First-principles data

AgBi2Te4 in R-3m was studied in r2SCAN+rVV10, where its volume per atom equals 34.2 Å³ per atom.
LiBe4H5(BH4)4 in I4 was studied in DFT (r2SCAN), where its volume per atom equals 10.5 Å³ per atom.
SiSe in P222_1 was studied in r2SCAN+rVV10, where its volume per atom equals 23.8 Å³ per atom.
In experiments on DyCrO3 (Pnma), the volume is 11.01 Å³/atom (diffraction). DyCrO3 in Pnma was studied in r2SCAN+U, where its volume per atom equals 10.9 Å³ per atom.
Within r2SCAN+rVV10, CuIn3Te5 in P6_3/mmc is found to have a volume per atom of 29.9 Å³ per atom.
GeSi2N4 in R-3 was studied in DFT (r2SCAN), where its volume per atom equals 11.0 Å³ per atom.
Cu2C in Cmmm was studied in DFT (r2SCAN), where its volume per atom equals 11.1 Å³ per atom.
CuIn2Si2N5 in P21 was studied in DFT (r2SCAN), where its volume per atom equals 11.7 Å³ per atom.
Experimentally, TlIn3S5 (C2/m) has a volume of 23.56 Å³/atom (diffraction). TlIn3S5 in P2_1/m was studied in DFT (r2SCAN), where its volume per atom equals 24.6 Å³ per atom.
Ta2Ni8Cu2Zn5Al3 in P4mm was studied in DFT (r2SCAN), where its volume per atom equals 12.4 Å³ per atom.
VCu3P2 in P2_1/m was studied in r2SCAN+rVV10, where its volume per atom equals 13.1 Å³ per atom.
Within DFT (r2SCAN), MnAs2O6 in P-31m is found to have a volume per atom of 10.4 Å³ per atom.